Crystal, Symmetry, System, Theory, Bulk modulus K [GPa], observed
hexagonal Mn3MoTiZr, P63mc, -, r2SCAN, 112, -
hexagonal WZnN2, P63mc, -, r2SCAN, 269, -
Th3SeS2, I4/mmm, -, r2SCAN, 117, -
monoclinic MoMn2O6, Cm, -, r²SCAN+U, 77, -
orthorhombic ReTaB4, Pmma, -, r2SCAN, 307, -
cubic V2FeO4, -, -, r²SCAN+U+rVV10, 188, -
cubic NiFeTi2, Fm-3m, no spin, r2SCAN, 189, -
orthorhombic AlGa5Mo12Ta6B24, Pmm2, -, r2SCAN, 276, -
trigonal chromium sulfide bromide, P-3m1, -, r²SCAN+rVV10, 35, CrSBr (Pmmn): bulk modulus 17.15 GPa (powder)
orthorhombic Cr2SrO4, Pnma, -, r²SCAN+U, 183, -
tetragonal LiBe4H21B4, P4/nmm, -, r2SCAN, 4, -
orthorhombic MnZrB4, Pbam, -, r2SCAN, 228, -
Li5Fe7O3F13, P1, -, r²SCAN+U, 73, -
rhombohedral Ti9N, R-3m, -, r2SCAN, 130, -
rock salt lead sulfide, -, -, r²SCAN+rVV10, 61, "bulk modulus 58.6 GPa (galena, single crystal, 298 K, adiabatic)"
orthorhombic Al3CoO4F4, Pmm2, -, r²SCAN+U+rVV10, 84, -